As measured, SnKAs (P63mc) has a volume of 31.21 Å³/atom (diffraction). PBEsol gives SnKAs [P63mc] a volume per atom of 31 Å3/atom.
PBE0 gives BiNO2F6 [Cmmm] a calculated E_g (direct) of 6.072 eV.
GFN1-xTB (tight binding) gives Ge3Si2C [P3m1] (+3% [0001] uniaxial strain, lateral dimensions fixed) a density of states within about 0.4 eV of the Fermi energy of 0.210 states/eV per atom, a strain energy E_s of 9.321 meV/atom and a uniaxial stress (+ tensile, − compressive) of 4.798 GPa.
PBEsol predicts that Cu2Sr2O5 [Pbam] (+2.4% [100] uniaxial strain, lateral dimensions fixed) has a density of states within about 0.4 eV of the Fermi energy of 0.573 states/eV per atom, a strain energy E_s of 3.727 meV/atom and a uniaxial stress (+ tensile, − compressive) of 3.940 GPa.
In experiments on SrNbO3 (Pnma) at ambient pressure, the volume is 13.07 Å³/atom (diffraction). vdW-DF2 gives SrNbO3 [P63mc] (at 15 GPa) a volume per atom of 13 Å3/atom.
PBEsol gives PbTi3O [Pm-3m] a density of 8.269 g/cc, an average nearest-neighbor distance ⟨d_NN⟩ of 2.270 Å, a lattice parameter a of 4.192 Å and a Pb-site bond length averaged over the 12 nearest neighbours of 2.964 Å.
PET-OMAD-S (machine-learned potential) gives In2Al6P5As3 [P3m1] an enthalpy of formation of -0.4 eV/atom.
OFR2 gives BeHg2Te3 [I4/mmm] a density of states within about 0.2 eV of the Fermi energy of 0.499 states/eV per atom.
BLYP gives Sn2SiGe2 [R3m] a density of states within about 0.2 eV of the Fermi energy of 0.080 states/eV per atom.
HSE03 predicts that PtRuP [F-43m] (+1% biaxial strain parallel to (110)) has a density of states within about 0.2 eV of the Fermi energy of 0.280 states/eV per atom and an average Fermi velocity of 10.20 10⁵ m/s.
r²SCAN gives B2 AlRu (applied [001]–[110] shear of +1.5%) a density of states within about 0.2 eV of the Fermi energy of 0.749 states/eV per atom, an average Fermi velocity of 5.852 10⁵ m/s, a strain energy E_s of 1.279 meV/atom and a σ_shear of 2.071 GPa.
r²SCAN predicts that ZrCu2Cs2Te4 [P2] (100% unlike-species pairs, C222 ordering) has a volume per atom of 34 Å3/atom.
r²SCAN+SOC gives CoLaBa2O6 [Fm-3m] a net spin moment of 0.2 μB/atom.
HSE06 predicts that Cs2Sr2PAs [P4mm] (-0.75% biaxial strain in the (001) plane) has a volume per atom of 40 Å3/atom.
PET-MAD-S 1.6 (machine-learned potential) gives Hg4S2SeTe [P3m1] a compression modulus of 47 GPa.
SCAN+rVV10 gives AuAgPd2W2 [Imma] a density of states within about 0.4 eV of the Fermi energy of 0.422 states/eV per atom.
In the lab, Mn3C (Pnma) shows a formation enthalpy of -3.6 kcal/mol (298 K). MACE-MPA-0 (machine-learned potential) gives Mn3C [Pnma] an enthalpy of formation of -0.2 eV/atom.
MACE-MPA-0 (machine-learned potential) predicts that Pd2LaSb [Fm-3m] (remark: without LO-TO splitting) has a highest Γ-point phonon frequency of 119 cm-1.
PET-OMat-S (machine-learned potential) predicts that Cr2Ti2HfN5 [R-3m] (remark: not the ground state) has an enthalpy of formation of -1.3 eV/atom.
PBEsol gives Zn3Cr [I4/mmm] a v_t (polycrystal) of 2.821 km/s and a Debye temperature Θ_D from the average sound velocity of 392.6 K.
optB88-vdW predicts that ZnSr2BaTe4 [P2/m] has a harmonic average of the effective mass of holes over crystal directions of 0.273 m0.
r²SCAN+D4 predicts that AlGa3PSb3 [R3m] has a density of states within about 0.2 eV of the Fermi energy of 0.032 states/eV per atom.
PBEsol predicts that Lu2S3 [Pnma] (+2% strain applied along the [001] axis) has a volume per atom of 20 Å3/atom.
Experimentally, SiC (P63mc) has a hole mass of 1 m_e (4H, density-of-states). PBEsol predicts that 4H-SiC has a harmonic average of the effective mass of holes over crystal directions of 0.623 m0.
PET-OMat-S (machine-learned potential) gives CrIrSc2O8 [Cmmm] a compression modulus of 145 GPa.
HSE06+D3 gives PtSnZrS6 [P3m1] a calculated E_g (direct) of 2.073 eV.
SevenNet-0+D3(BJ) (machine-learned potential) gives Ac2SiCl2 [P-3m1] (remark: without LO-TO splitting) a highest Γ-point phonon frequency of 250 cm-1.
HSE06 predicts that CdPb4Se2Te3 [R3m] has a calculated band-gap energy of 1.0 eV.
Experimentally, ZnTe (cubic, F-43m) at ambient pressure has a band gap of 2.25 eV (300 K). HSE06 predicts that ZnTe [P6422] (at 2 GPa) has a calculated band-gap energy of 1.5 eV.
PET-MAD-S 1.6 (machine-learned potential) gives Ag2BeF4 [I-42m] an enthalpy of formation of -2.1 eV/atom.
PBEsol gives MoNbSi2C4 [P3m1] (20% unlike-species pairs, P3m1 ordering) a calculated band-gap energy of 0.0 eV.
r²SCAN gives CrIrGa [P3m1] a v_t (polycrystal) of 2.194 km/s and a Debye temperature Θ_D from the average sound velocity of 304.4 K.